Compound; Symmetry; Case; Functional; Calculated E_gap [eV]; experimental value
TaNO; C2/m; -0.8% biaxial strain in the (001) plane; DD-r2SCANH; 3.67; unstrained TaNO (C2/m): optical gap 2.15 eV (roughly, at an unstated temperature)
K2NaInF6; I4/m; -; revPBE0; 8.44; -
B4PAsSb2; R3m, rhombohedral; -; HISS; 1.31; -
Ga3B2P3Sb2; R3m, rhombohedral; biaxially strained by -0.5% in the (0001) plane; DFT-HSE06; 0.00; -
Li2MgBrCl3; Amm2, orthorhombic; -; DD-RSH-CAM; 8.08; -
RuPt2CuAl2; P-4m2; -; DFT-HSE06; 0.00; -
RbLiSe; P4/nmm, tetragonal; at the lattice parameters of KLiSe; GW (G0W0 from PBE); 4.35; -
Ba4CuPdO6; C2/m, monoclinic; -; DFT-r2SCAN; 0.00; -
TaNi6Sn; P4/mmm, tetragonal; biaxially strained by +2% in the (110) plane; HISS; 0.00; -
SrMg2N2; P-3m1, trigonal; biaxially strained by +1% in the (0001) plane; DFT-HSE06; 2.79; -
MgPt3In2; P-3m1, trigonal; -; DFT-HSE06; 0.00; -
SbSCl; C2/m, monoclinic; -; GW (G0W0 from r2SCAN); 2.26; -
ordered NaAlSe0.5S1.5; P1, triclinic; -; MN12-SX; 4.06; -
ordered HgS0.8Te0.2; R3m, rhombohedral; -; DFT-HSE06; 0.00; -
Fr2RbH3; I4/mmm, tetragonal; biaxially strained by -1% in the (100) plane; DFT-HSE06; 3.04; -
La6As2SbBi3; C2/m, monoclinic; -; DFT-r2SCAN; 0.00; -